Au4Mg3Ca [P4/mmm] by HISS+SOC → volume 19.2 Å³ per atom
AuNb3Ta [Cm] by r2SCAN → volume 17.9 Å³ per atom
B2NAs [R3m] by r2SCAN → volume 9.7 Å³ per atom
GaB2NP2 [P3m1] by PET-OMAD-S (machine-learned potential) → volume 11.7 Å³ per atom
YInO3 [Pnma], at 4.5 GPa by HSE06 → volume 12.5 Å³ per atom [experimental value: YInO3 (P63cm) at ambient pressure: volume = 13.86 Å³/atom (diffraction)]
MgHgTe2 [I-42d], at 2 GPa by HSE06 → volume 32.9 Å³ per atom
AlGa2BP4 [Amm2] by GFN1-xTB (tight binding) → volume 19.6 Å³ per atom
Ag2Pt5Pd [Immm], +0.8% axial strain in the [001] direction by HISS → volume 15.5 Å³ per atom
BiIn6SbTe4 [C2/m] by PBEsol → volume 28.9 Å³ per atom
CdCaAsH [P6_3mc], +1.5% axial strain in the [11-20] direction by r2SCAN+D3(BJ) → volume 19.9 Å³ per atom
Ru3ScC [Pm-3m] by MACE-MPA-0 (machine-learned potential) → volume 13.6 Å³ per atom
Al4GaSb5 [I-4m2] by PBEsol+D3(BJ) → volume 28.7 Å³ per atom